Simulation summary

PBE0 predicts that laurite (RuS2) (P = 9 GPa) has a calculated direct band gap of 2.933 eV. Experimentally, RuS2 (Pa-3) at ambient pressure has a smallest direct gap of 1.85 eV.
HSE06 gives GaAl4P5 [I-4, no. 82] ((001) in-plane biaxial strain of +0.8%) a calculated direct band gap of 2.891 eV.
HSE06 gives SnS [P3m1, no. 156] ((0001) in-plane biaxial strain of +1.5%) a calculated direct band gap of 1.630 eV. In experiments on unstrained SnS (orthorhombic puckered-layer (Pmcn), Pnma), the smallest direct gap is 1.28 eV (300 K, polarized reflection/transmission).
HSE06 gives CsKSbH [P3m1, no. 156] a calculated direct band gap of 1.774 eV.
PBEsol gives GeSi3 [Pmma, no. 51] (under uniaxial strain of +1% in the [100] direction) a calculated direct band gap of 0.356 eV.
HISS predicts that InGaS3 [P21/m, no. 11] (same cell size and shape as InGaSe3) has a calculated direct band gap of 2.214 eV. As measured, unstrained InGaS3 (P61) has a band gap of 2.73 eV (imaging spectroscopic ellipsometry).
HSE06 gives Os4Si3Ge [R3, no. 146] a calculated direct band gap of 1.141 eV, a directional harmonic mean hole mass ⟨1/m_h*⟩⁻¹ of 0.743 m_e, a Hill-averaged shear modulus G_H of 101.3 GPa, a Hill Young's modulus E_H of 266.2 GPa, a second-order elastic constant C11 of 426.3 GPa and a second-order elastic constant C12 of 166.0 GPa.
HSE06 predicts that TeO2 [C2, no. 5] (P = 1.5 GPa) has a calculated direct band gap of 4.283 eV. When TeO2 (alpha-TeO2 (paratellurite), P41212) at ambient pressure is measured, the smallest direct gap is 3.79 eV (powder, diffuse reflectance spectroscopy).
HSE06 gives n = 2 Ruddlesden–Popper Sr3Ti2O7 ((001) in-plane biaxial strain of -1.6%) a calculated direct band gap of 3.773 eV.
r2SCAN gives Al2S3 [Imm2, no. 44] a calculated direct band gap of 2.458 eV. In the lab, Al2S3 (P61) shows a band gap of 4.1 eV.
B1WC gives SrPtF [R-3m, no. 166] a calculated direct band gap of 1.606 eV.
evGW0@r²SCAN predicts that BaCu2HfS4 [I222, no. 23] ([100] axis strained by +2.4%, remaining dimensions unchanged) has a calculated direct band gap of 2.768 eV.
DSH gives ZrSe2I2 [C2/m] a calculated direct band gap of 2.535 eV.
r²SCANh predicts that InAl2P2Sb [I-4m2, no. 119] (P = 2 GPa) has a calculated direct band gap of 1.844 eV.
evGW@r²SCAN predicts that Be2SnSiP4 [I-4, no. 82] has a calculated direct band gap of 2.075 eV.
HSE06 gives SrSb2Sc2O7 [R32, no. 155] a calculated direct band gap of 4.929 eV.
HSEsol+SOC predicts that InGa3P3Sb [P3m1, no. 156] ((11-20) in-plane biaxial strain of +1.6%) (remark: doubtful: the gap is so narrow that the bands may be crossed or inverted) has a calculated direct band gap of 0.096 eV.
HSE06 predicts that Mg2Zn3STe4 [R3m, no. 160] has a calculated direct band gap of 1.614 eV.
HSE06 gives InGa5PAs5 [P3m1, no. 156] a calculated direct band gap of 0.907 eV.
HSE06 gives brownmillerite-type Sr2In2O5 ((100) in-plane biaxial strain of +2.4%) a calculated direct band gap of 2.334 eV.
HSE06 gives GaAl4N5 [I-4, no. 82] (P = 10 GPa) a calculated direct band gap of 4.994 eV.
HSE06 predicts that SrAlInSnO6 [R3, no. 146] ((11-20) in-plane biaxial strain of +1%) has a calculated direct band gap of 4.497 eV.
HSE06 predicts that K2MgGeTe4 [I-42m, no. 121] has a calculated direct band gap of 1.558 eV.
HSE06 predicts that B3PAsSb [Imm2, no. 44] (P = 9 GPa) has a calculated direct band gap of 1.164 eV.